Computed values

Task: estimate the r2SCAN+rVV10 result for xenotime-type scandium arsenate.
Answer: incompressibility 168 GPa

When ZrSiS (P4/nmm) is measured, the density is 4.91 g/cm³ (tetragonal, directly measured density).
Q: What does r2SCAN give for tetragonal zirconium silicon sulfide (ZrSiS) (P4/nmm)?
A: The mass per unit volume is 4.90 g/cm^3, the formation energy with respect to competing phases is -101 meV atom⁻¹, the E_coh is 5.79 eV/atom and the DOS(EF) is 0.12 per eV per atom.

Task: estimate the HSE06 result for orthorhombic PbTm2Se4 (Pnma) (remark: 4f levels left out).
Answer: calculated bandgap 2.6 eV

Task: estimate the r2SCAN result for ZrRu4Ga3 (R-3m).
Answer: magnetic moment 0.0 μB/atom

In experiments on As4Se4 (P21/c), the volume is 26.63 Å³/atom (diffraction).
Task: estimate the HSE06+D3 result for monoclinic tetraarsenic tetraselenide (As4Se4) (P21/c).
Answer: average volume per atom 24 Å^3/atom

Task: estimate the r2SCAN result for the (110) facet of half-Heusler HoAuPb.
Answer: γ_surf 1.2 J m-2

Task: estimate the HSE06 result for monoclinic Lu31SbO32(O2)16 (Cm).
Answer: calculated bandgap 4.4 eV

Q: What does r2SCAN give for orthorhombic HfTa2C2 (Immm)?
A: The elongation of the crystal's equilibrium form is 1.01, the flatness of the minimum-surface-energy crystal shape is 1.04, the surface area fraction of the dominant form on the equilibrium crystal shape is 60 %, the weighted surface energy of the Wulff shape is 2.33 J m-2, the formation energy at a particle size of 5 nm is -0.483 eV/atom and the sphericity of the Wulff shape is 0.84.